Relaxed structures from a DFT study of InN (P63mc) with Te on 1.39% of the N sites (4.5×10²⁰ cm⁻³); periodic array of neutral dopants, at the undoped r2SCAN lattice

They can include metastable forms, forms that only their symmetry keeps from distorting, and reference structures, such as a clean host or a free molecule. Many lattices were held, and may come from another functional.

A doped cell (72 In, 71 N and 1 Te atoms), relaxed in r2SCAN on the undoped crystal's lattice:
144
Lattice="0 12.2887 0 -10.6423 6.1444 0 0 0 17.1656" pbc="T T T"
Te 0 2.048 2.056
N -3.547 8.192 2.119
N -7.095 14.337 2.119
N -5.29 5.103 2.157
N -1.818 5.217 2.151
N -6.989 8.183 2.151
N 0 8.228 2.157
N -5.352 11.247 2.157
N -1.835 11.178 2.151
N -8.824 11.362 2.151
N -3.654 14.327 2.151
N -8.807 17.322 2.151
In -3.52 4.081 2.861
In -5.237 7.138 2.853
In -1.79 7.257 2.853
In -7.122 10.225 2.861
In -3.616 10.183 2.853
In 0 10.272 2.861
In -5.405 13.282 2.853
In -8.853 13.401 2.853
In -7.027 16.327 2.853
In 0 4.551 3.03
In -8.475 6.941 3.03
In -2.167 13.086 3.03
N -3.541 4.093 5.031
N -5.315 7.167 5.023
N -1.776 7.175 5.023
N -7.101 10.237 5.031
N -3.552 10.236 5.023
N 0 10.248 5.031
N -8.867 13.319 5.023
N -5.327 13.311 5.023
N -7.09 16.38 5.023
N 0 4.153 5.126
N -8.819 7.14 5.126
N -1.823 13.284 5.126
In 0 2.048 5.675
In -5.322 5.121 5.716
In -3.547 8.192 5.731
In 0 8.191 5.716
In -5.32 11.265 5.716
In -7.095 14.337 5.731
In -1.808 5.146 5.776
In -7.055 8.21 5.776
In -1.778 11.222 5.776
In -8.834 11.29 5.776
In -3.587 14.354 5.776
In -8.864 17.366 5.776
N 0 2.048 7.854
N -5.324 5.122 7.877
N -1.781 5.128 7.927
N -7.085 8.195 7.927
N -3.547 8.192 7.889
N 0 8.19 7.877
N -8.861 11.272 7.927
N -5.319 11.266 7.877
N -1.776 11.255 7.927
N -7.095 14.337 7.889
N -3.557 14.339 7.927
N -8.866 17.399 7.927
In -1.766 1.028 8.576
In -7.081 4.091 8.588
In -3.561 4.104 8.589
In 0 4.087 8.576
In -8.876 7.173 8.576
In -5.309 7.159 8.588
In -1.772 7.183 8.588
In -7.082 10.248 8.589
In -3.561 10.235 8.588
In 0 10.225 8.589
In -8.871 13.328 8.588
In -5.333 13.303 8.588
N -7.081 4.09 10.746
N -3.559 4.103 10.742
N -5.308 7.16 10.746
N -1.772 7.184 10.746
N -7.083 10.248 10.742
N -3.561 10.234 10.746
N 0 10.227 10.742
N -8.87 13.328 10.746
N -5.334 13.304 10.746
N -1.771 1.026 10.754
N 0 4.093 10.754
N -8.872 7.17 10.754
In 0 2.048 11.45
In -5.323 5.121 11.448
In -1.788 5.132 11.398
In -7.078 8.199 11.398
In -3.547 8.192 11.444
In 0 8.19 11.448
In -1.777 11.246 11.398
In -8.854 11.276 11.398
In -5.319 11.266 11.448
In -7.095 14.337 11.444
In -3.565 14.343 11.398
In -8.866 17.391 11.398
N -5.32 5.12 13.611
N -1.809 5.146 13.559
N -7.055 8.21 13.559
N -3.547 8.192 13.607
N 0 8.194 13.611
N -1.779 11.221 13.559
N -8.834 11.291 13.559
N -5.322 11.264 13.611
N -7.095 14.337 13.607
N -3.588 14.354 13.559
N -8.863 17.366 13.559
N 0 2.048 13.664
In 0 4.185 14.162
In -8.792 7.124 14.162
In -1.851 13.268 14.162
In -3.545 4.095 14.288
In -5.312 7.165 14.29
In -1.775 7.178 14.29
In -7.098 10.239 14.288
In -3.555 10.234 14.29
In 0 10.244 14.288
In -8.867 13.322 14.29
In -5.33 13.309 14.29
In -7.087 16.379 14.29
N 0 4.176 16.327
N -8.8 7.129 16.327
N -1.842 13.273 16.327
In 0 2.048 16.501
N -7.086 4.099 16.458
N -3.53 4.086 16.465
N -5.319 7.159 16.458
N -1.767 7.175 16.458
N -7.113 10.23 16.465
N -3.556 10.243 16.458
N 0 10.261 16.465
N -8.875 13.319 16.458
N -5.324 13.304 16.458
In -8.858 5.128 17.139
In -5.308 5.113 17.147
In -1.761 5.126 17.139
In -7.096 8.179 17.139
In -3.547 8.192 17.121
In 0 8.208 17.147
In -8.881 11.27 17.139
In -5.334 11.257 17.147
In -1.785 11.273 17.139
In -7.095 14.337 17.121
In -3.546 14.323 17.139
